{"formula": "cubic BaF2", "measured": "smallest direct gap 11.0 eV (fluorite, single crystal, Γ15-Γ1 interband transition, above exciton peak, reflection spectra)", "xc": "PBEsol0", "calculated smallest valence-to-conduction band gap at the same k-point [eV]": 9.361}
{"formula": "ordered Hf0.25Zr0.25Ti0.5Si", "sg": "Pm", "case": "+3% axial strain in the [010] direction", "xc": "PBEsol", "average volume per atom [A^3/atom]": 16.1}
{"formula": "LaLuO3", "sg": "P-3m1", "case": "at 6 GPa", "xc": "PBE", "a-axis length [Å]": 3.743, "cell parameter along the c axis [Å]": 11.51, "volumetric mass density [g/cm^3]": 8.604, "mean nearest-neighbour (NN) spacing [Å]": 2.295, "shortest La nearest-neighbour distance [Å]": 2.284, "longest La–X distance (X = first-shell neighbor) [Å]": 2.658}
{"formula": "TaSi4C3Ge2", "sg": "P3m1", "case": "1 GPa", "xc": "GFN1-xTB (tight binding)", "average volume per atom [A^3/atom]": 14.4}
{"formula": "HfSeTe", "case": "atomically thin sheet, biaxial strain ε∥ = +6%", "xc": "PW91", "lowest Γ-point phonon frequency excluding acoustic modes (imaginary reported as negative) [cm⁻¹]": 63.95}
{"formula": "Mn6NaZnN2", "sg": "P4/mmm", "xc": "LDA", "heat of formation [eV atom⁻¹]": -0.12}
{"formula": "Lu3InN4", "sg": "I4/mmm", "xc": "PBEsol", "G_VRH [GPa]": 129.1, "VRH Young's modulus [GPa]": 313.0, "C11 [GPa]": 354.2, "C12 [GPa]": 90.05, "C13 [GPa]": 102.1}
{"formula": "hexagonal WSi2", "sg": "P6222", "case": "+1% biaxial strain in the (11-20) plane", "measured": "WSi2 (I4/mmm): highest zone-centre phonon 450 cm⁻¹ (film, Raman scattering)", "xc": "r2SCAN", "remark": "without LO-TO splitting", "highest-frequency Γ mode without LO–TO splitting [cm⁻¹]": 411}
{"formula": "CrSeO6", "sg": "Pmma", "xc": "PBE", "heat of formation [eV atom⁻¹]": -0.73}
{"formula": "La4Se3", "sg": "R-3m", "xc": "PET-OMat-S (machine-learned potential)", "lowest Γ-point phonon frequency excluding acoustic modes (imaginary reported as negative) [cm⁻¹]": 46.71}
{"formula": "rock-salt HfC", "sg": "Fm-3m", "case": "-2.4% (001) biaxial strain", "xc": "PBE", "electronic density of states near the Fermi level (within about 0.2 eV) [states/eV per atom]": 0.141, "E_strain [meV/atom]": 27.72, "half-trace of the in-plane stress tensor (compression negative) [GPa]": -15.73}
{"formula": "TiWN2", "sg": "P4/mmm", "xc": "optB86b-vdW", "electronic density of states near the Fermi level (within about 0.2 eV) [states/eV per atom]": 0.529, "Fermi velocity averaged over the Fermi surface [10⁵ m/s]": 6.158}
{"formula": "Ba2FeTaO6", "sg": "P4/mmm", "case": "uniaxial ε_[100] = +2.4%, ε⊥ = 0", "xc": "PBE", "remark": "not the ground state", "mean nearest-neighbour (NN) spacing [Å]": 2.173, "shortest Ba nearest-neighbour distance [Å]": 2.805, "longest Ba–X distance (X = first-shell neighbor) [Å]": 3.106}
{"formula": "MgGeNAs", "sg": "P3m1", "xc": "r2SCAN", "harmonic average of the effective mass of holes over crystal directions [m₀]": 0.225}
{"formula": "ordered Ge0.375Si0.625", "sg": "P3m1", "case": "-1% (0001) biaxial strain", "xc": "Tersoff (force field)", "E_strain [meV/atom]": 2.653, "half-trace of the in-plane stress tensor (compression negative) [GPa]": -2.078}
{"formula": "LiNbO3-type MgSiO3", "case": "-0.8% axial strain in the [1-100] direction", "xc": "PBEsol", "lowest Γ-point phonon frequency excluding acoustic modes (imaginary reported as negative) [cm⁻¹]": 270.9}
{"formula": "TlGaSSe", "case": "atomically thin sheet", "xc": "PBEsol", "remark": "doubtful", "E_vac − E_CBM [eV]": 5.26}
{"formula": "CsCl-type CsBr", "sg": "Pm-3m", "case": "-1.2% (110) biaxial strain", "measured": "unstrained CsBr (Pm-3m): band gap 7.3 eV", "xc": "GLLB-SC", "calculated band gap [eV]": 8.31}
{"formula": "Lu4IrCuZn2", "sg": "R-3m", "xc": "PBEsol", "heat of formation [eV atom⁻¹]": -0.49}
{"formula": "MgCoGe2N4", "sg": "Cm", "xc": "PBE", "volumetric mass density [g/cm^3]": 4.388, "mean nearest-neighbour (NN) spacing [Å]": 1.884, "a-axis length [Å]": 9.103, "unit-cell edge length b [Å]": 5.365, "cell parameter along the c axis [Å]": 5.264, "lattice parameter β (conventional cell) [degrees]": 123.1}
{"formula": "MoRh9", "sg": "P-6m2", "xc": "PBE", "electronic density of states near the Fermi level (within about 0.2 eV) [states/eV per atom]": 1.394}
{"formula": "InScO3", "sg": "C2/m", "xc": "r2SCAN", "harmonic average of the effective mass of holes over crystal directions [m₀]": 2.727}
{"formula": "W2MoSi6", "sg": "C222", "case": "-1.5% uniaxial strain along [001]", "xc": "PBEsol", "longest Si–X distance (X = first-shell neighbor) [Å]": 2.688, "average lateral strain [%]": 0.420}
{"formula": "rock-salt TiN", "sg": "Fm-3m", "case": "+1.5% biaxial strain in the (001) plane, other dimensions held", "xc": "GFN1-xTB (tight binding)", "E_strain [meV/atom]": 8.110, "half-trace of the in-plane stress tensor (compression negative) [GPa]": 7.393}